First-principles data

We ran BLYP on orthorhombic InGa3P2As2 (Pmm2, #25) (+0.5% biaxial strain in the (001) plane) and found that its electron band mass is 0.05 m0. When orthorhombic PtInPb (Imma, #74) is calculated with PET-OMat-S (machine-learned potential), the shear modulus (VRH average) is 24.78 GPa, the polycrystalline Young's modulus (Hill) is 66.83 GPa, the Poisson's ratio (Hill) is 0.348, the longitudinal sound velocity v_l (polycrystalline) is 2.943 km s⁻¹, the transverse acoustic velocity v_T in polycrystalline form is 1.419 km s⁻¹ and the θ_D from elastic constants is 166.4 K. We ran LDA on cubic rubidium tin tribromide (Pm-3m, #221) and found that its Poisson's ratio (Hill) is 0.327, its longitudinal sound velocity v_l (polycrystalline) is 3.030 km s⁻¹, its transverse acoustic velocity v_T in polycrystalline form is 1.535 km s⁻¹ and its θ_D from elastic constants is 154.1 K. We ran PBEsol on orthorhombic SnSiO4 (Cmmm, #65) and found that its electron band mass is 0.24 m0. We ran PBE on GaAl2B2N5 (R3m) (-1.2% uniaxial strain along [0001]) and found that its cell length a is 2.946 Å, its c-axis lattice parameter is 35.63 Å, its density is 4.005 g cm⁻³, its mean nearest-neighbor separation is 1.706 Å, its d_min(B–first shell) is 1.512 Å and its longest B bond length in the first coordination shell is 1.518 Å. When tetragonal Ba2Mn3As2O2 (I4/mmm, #139) is calculated with PBE (remark: not the ground state; doubtful), the electronic DOS in a window of about ±0.2 eV centered on the Fermi energy is 0.558 states/eV per atom. We ran HSE06@PBE on AgBiO2 (R-3m) and found that its calculated bandgap energy is 1.92 eV. We ran r²SCAN on tetragonal niobium monophosphide (I4_1md, #109) and found that its bulk modulus B_0 is 196 GPa. Experimentally, it has a bulk modulus of 207 GPa (synchrotron XRD in a diamond anvil cell). When rhombohedral lithium hexafluorophosphate (R-3, #148) is calculated with PBEsol, the electron band mass is 0.82 m0. When tetragonal Pb2HfSnO6 (I4mm, #107) is calculated with SevenNet-0 (machine-learned potential), the lowest zone-centre optic mode frequency (negative when imaginary) is -69.01 cm⁻¹. We ran PBE on tetragonal titanium(IV) oxide (P4_2/nmc, #137) and found that its calculated smallest direct gap is 2.525 eV. Experimentally, TiO2 (anatase, I41/amd) has a smallest direct gap of 3.5 eV. When trigonal AlBN2 (P3m1, #156) is calculated with PBE, the static dielectric constant ε_0 is 9.9. We ran GFN1-xTB (tight binding) on trigonal GaAl2As3 (P3m1, #156) (-1.2% biaxial strain in the (0001) plane) (remark: without LO-TO splitting) and found that its ω_max(Γ) is 353 cm⁻¹. When NiAs-type chromium(II) telluride (P6_3/mmc, #194) (+1% uniaxial strain along [11-20]) is calculated with WC, the electronic DOS in a window of about ±0.2 eV centered on the Fermi energy is 0.491 states/eV per atom, the ⟨v_F⟩ is 3.791 10⁵ m/s, the near-E_F spin polarization is 58.47 % and the largest single-site spin moment (m_max) is 3.740 μ_B. As measured, unstrained CrTe (NiAs type, P63/mmc) has an ordered moment of 2.45 μB (for Cr). We ran HSE03 on rock-salt zinc monoxide (Fm-3m, #225) and found that its calculated smallest direct gap is 3.319 eV. Experimentally, ZnO (P63mc) has a band gap of 3.2 eV (bulk). We ran PBE on orthorhombic MnFePtNi (Pmm2, #25) (remark: doubtful) and found that its cell length a is 2.725 Å, its lattice constant b is 3.589 Å, its c-axis lattice parameter is 5.396 Å, its density is 11.47 g cm⁻³, its mean nearest-neighbor separation is 2.601 Å and its d_min(Ni–first shell) is 2.583 Å. When zinc-blende SiGe (F-43m, #216) is calculated with optB88-vdW (remark: doubtful: it includes the strain energy of another functional's geometry), the energy difference ΔE with respect to the C2/m phase is 10.85 meV/atom. When trigonal SnPt2S3Se3 (P3m1, #156) (+0.75% uniaxial strain along [11-20]) is calculated with PBE0@PBE, the calculated bandgap energy is 1.49 eV. We ran PBEsol on monoclinic LaTi2BiO6 (Cm, #8) and found that its electronic DOS in a window of about ±0.2 eV centered on the Fermi energy is 0.217 states/eV per atom. We ran PBE on rhombohedral Mn4SiGe3 (R3, #146) (+3% biaxial strain in the (11-20) plane) and found that its mean atomic volume is 13.6 Å³ per atom. We ran LDA on hexagonal TiZrN2 (P-6m2, #187) and found that its formation energy per atom is -2.05 eV atom⁻¹. We ran PBE0@PBE on monoclinic Ge2SeTe (Cm, #8) (+2% biaxial strain in the (010) plane, other dimensions held) and found that its calculated smallest direct gap is 1.632 eV. When hexagonal TiSiC2 (P6_3mc, #186) is calculated with PET-OMAD-S (machine-learned potential), the shear modulus (VRH average) is 77.32 GPa, the polycrystalline Young's modulus (Hill) is 203.1 GPa, the stiffness matrix element C11 is 319.7 GPa, the stiffness matrix element C12 is 105.3 GPa, the stiffness matrix element C13 is 122.9 GPa and the stiffness matrix element C33 is 289.9 GPa. We ran LDA on rhombohedral La2ScAlO6 (R-3, #148) (remark: doubtful) and found that its reciprocal of the direction-averaged inverse hole effective mass is 1.011 m0.